First-principles data

Calculations on SrGa2AsPO7 in No. 146 (at the lattice parameters of CaGa2AsPO7) with HSE yield a calculated direct band gap of 5.143 eV.
Calculations on cubic YNaTlCsCl<sub>6</sub> in F-43m, No. 216 with GW (G0W0 from PBE) yield a calculated direct band gap of 6.618 eV.
With r²SCAN, we obtain for trigonal SnPb<sub>3</sub>Cd<sub>2</sub>S<sub>6</sub> in P3m1, No. 156 (on the lattice of Mg2Pb3SnS6) a calculated direct band gap of 0.632 eV.
With r2SCAN0, we obtain for triclinic CF<sub>5</sub>NS<sub>2</sub> in P-1, No. 2 (+1% biaxial strain in the (100) plane) a calculated direct band gap of 5.789 eV.
Calculations on orthorhombic TaYN<sub>2</sub>O in Fmmm, No. 69 with HSE yield a calculated direct band gap of 1.939 eV and an orientationally averaged effective hole mass (harmonic average) of 0.360 m_e. Measurements on TaYN2O (alloy, Pnma) find a band gap of 2.1 eV (diffuse reflectance).
With revPBE0, we obtain for HfZrPt2AlBi in #82 a calculated direct band gap of 1.857 eV.
Calculations on orthorhombic SnPb<sub>2</sub>S<sub>3</sub> in Pmmn, No. 59 (+0.5% biaxial strain in the (001) plane) with rMS-RPBEl yield a calculated direct band gap of 0.834 eV.
Calculations on monoclinic BiLaSrBaO<sub>6</sub> in Cm, No. 8 (on the lattice of BaSrLaTaO6) with GW (G0W0 from r2SCAN) yield a calculated direct band gap of 4.488 eV and a median photon energy of the optical transitions of 10.11 eV.
With DD-RSH-CAM, we obtain for tetragonal CdK<sub>2</sub>Cl<sub>2</sub>Br<sub>2</sub> in I4/mmm, No. 139 a calculated direct band gap of 5.885 eV.
Calculations on monoclinic PNO<sub>2</sub>F<sub>6</sub> in C2/m, No. 12 with r2SCAN+D3(BJ) yield a calculated direct band gap of 3.863 eV.
With HSE, we obtain for orthorhombic TiO<sub>2</sub> in Ama2, No. 40 (on the lattice of GeO2) a calculated direct band gap of 5.855 eV and a median photon energy of the optical transitions of 8.637 eV. In the lab, unstrained TiO2 (anatase, I41/amd) shows a smallest direct gap of 3.5 eV.
With GW (G0W0 from HSE06), we obtain for monoclinic KSbI<sub>4</sub> in C2/m, No. 12 a calculated direct band gap of 2.985 eV.
With HSE, we obtain for RuAsSe in P21 (+2% biaxial strain in the (001) plane) a calculated direct band gap of 1.870 eV, a ΔE vs. the undeformed cell of 14.85 meV atom⁻¹ and a mean in-plane normal stress in the tension-positive convention of 6.752 GPa.
With mBEEF, we obtain for tetragonal In<sub>2</sub>AgAsS<sub>2</sub> in I-4m2, No. 119 a calculated direct band gap of 0.384 eV.
With optB88-vdW, we obtain for C7H4BrNS in P21 (at 3 GPa) a calculated direct band gap of 2.307 eV.
Calculations on tetragonal Ag<sub>3</sub>PS<sub>4</sub> in I-42m, No. 121 (-3% biaxial strain in the (001) plane) with HSE yield a calculated direct band gap of 2.591 eV, a ΔE vs. the undeformed cell of 6.635 meV atom⁻¹ and a mean in-plane normal stress in the tension-positive convention of -1.614 GPa. In the lab, unstrained Ag3PS4 (Pmn21) shows an optical gap of 2.43 eV (at room temperature, by diffuse reflectance).